Calculated properties

With PET-OMAD-S (machine-learned potential), we obtain for A15 Ti3Au an E_f of -0.4 eV/atom.
With r²SCAN+SOC, we obtain for V2Rh (C2/m) an electronic DOS in a window of about ±0.4 eV centered on the Fermi energy of 0.972 states/eV per atom.
With PBEsol, we obtain for Ti3Ag (Pm-3n, no. 223) an atomic volume of 16 Å³/atom. In experiments on Ti3Ag (P4/mmm), the volume is 17.31 Å³/atom (diffraction).
With r²SCAN+D3(BJ)-ATM, we obtain for ScAlTe2 (P-3m1) (4 + 4 superlattice) a calculated energy band gap of 0.0 eV.
Calculations on Mg2RuIrZn2 (Amm2, no. 38) (superlattice period 1 + 1) with MGGAC yield a magnetic moment per atom of 0.1 μ_B/atom.
With PBEsol, we obtain for CoIrPt2Cu2 (Cm, no. 8) (superlattice period 2 + 2) an E_f of 0.0 eV/atom.
With r²SCAN+rVV10, we obtain for ordered ZrSnS2Se1.5Te0.5 (P3m1, no. 156) (superlattice period 2 + 2) an electronic DOS in a window of about ±0.4 eV centered on the Fermi energy of 0.173 states/eV per atom.
Calculations on Zr8FeNiCo2 (P4212) (2 + 2 superlattice) with MACE-MPA-0 (machine-learned potential) yield an E_f of -0.2 eV/atom.
Calculations on SnSiC (I-4m2, no. 119) with vdW-DF2 yield an atomic volume of 19 Å³/atom.
Calculations on ordered Cd0.5Hg0.5CN2 (P-3m1, no. 164) (superlattice period 3 + 3) with HSE06 yield an atomic volume of 14 Å³/atom.
With HSE06, we obtain for HfFeZn4 (F-43m, no. 216) an atomic volume of 14 Å³/atom.
With DD-RSH-CAM, we obtain for SnPbO2 (Pma2, no. 28) (superlattice period 1 + 1) a calculated energy band gap of 2.4 eV.